crystal & symmetry & system & method & remark & total magnetic moment per atom [μB/atom] & lab value \\
\hline
Co5Pt2Fe2Mn & No. 99 & - & vdW-DF2 & - & 1.70 & - \\
NiNb3O8 & No. 8 & - & DFT-HSE06 & - & 0.17 & - \\
HgCrO2 & No. 166 & - & DFT-r2SCAN & - & 0.62 & - \\
Ga2Au2Co & No. 156 & - & OFR2 & - & 0.18 & - \\
Sc2NiInO6 & R3 & - & v2-sregTM & - & 0.10 & - \\
Pd4Co3Fe2 & No. 12 & - & DFT-r2SCAN & - & 1.50 & - \\
CeK3P2S8 & No. 14 & - & HSEsol & - & 0.07 & - \\
Cu4Co4Ru & No. 139 & - & DFT-r2SCAN & - & 1.02 & - \\
IrAgCuBr6 & No. 146 & - & DFT (LDA) & doubtful: the smearing may have much effect on the result & 0.07 & - \\
Sn3NiEu & No. 107 & under biaxial strain of +1.6% in the (001) plane, other dimensions fixed & DFT-PBEsol & - & 1.38 & - \\
FeCl3 & - & two-dimensional crystal & HSEsol & not the ground state & 1.25 & - \\
Ir2MnTa & No. 47 & external pressure of 8 GPa & DFT (LDA) & not the ground state & 0.00 & - \\
Ni4BaO8 & No. 166 & - & SCAN & - & 0.16 & - \\
Al6RuCo & No. 160 & - & DFT-r2SCAN & - & 0.28 & - \\
NiLaO6I & No. 149 & - & r2SCAN+rVV10 & - & 0.22 & - \\
AuCu3-type Sn3Gd & - & - & DFT-PBEsol & not the ground state & 1.70 & - \\
AlB2-type CrB2 & - & - & DFT-PBEsol & - & 0.19 & - \\
NpH3 & No. 164 & - & HSE12 & - & 0.00 & - \\
Co3W & No. 123 & - & PBEsol+SOC & - & 0.88 & - \\
Mn3CdSe2Te2 & No. 160 & cell parameters taken from CdZn3Se2Te2 & DFT-HSE06 & - & 1.88 & - \\
RbPrSe2 & R-3m & +2.4% biaxial strain in the (10-10) plane & DFT-HSE06 & - & 0.50 & - \\
UAsTe & No. 129 & - & AM05+SOC & - & 0.59 & UAsTe (I4/mmm): saturation moment per atom 0.43 μB (magnetization) \\
TiMnCoGa & F-43m & -2.4% biaxial strain in the (001) plane, other dimensions held & DFT-r2SCAN & doubtful & 0.99 & - \\
In2AgMnTe4 & No. 121 & - & DFT-r2SCAN & - & 0.52 & - \\